bradleyite (Na3Mg(CO3)(PO4)): calculated and measured properties

Volume. Measurements give 11.58 Å³/atom (300 K, diffraction). Calculations give 11.47 Å³/atom with r²SCAN+U, 11.63 Å³/atom with PBE0 and 11.47 Å³/atom with r2SCAN meta-GGA.

Density. Experiment gives 2.734 g/cm³ (bradleyite), 2.72 g/cm³ (bradleyite, X-ray cell), 2.646 g/cm³ (bradleyite) and 2.723 g/cm³ (bradleyite, calculated from X-ray cell). Calculations give 2.77 g/cm³ with r2SCAN meta-GGA, 2.73 g/cm³ with PBE0 and 2.77 g/cm³ with r²SCAN+U.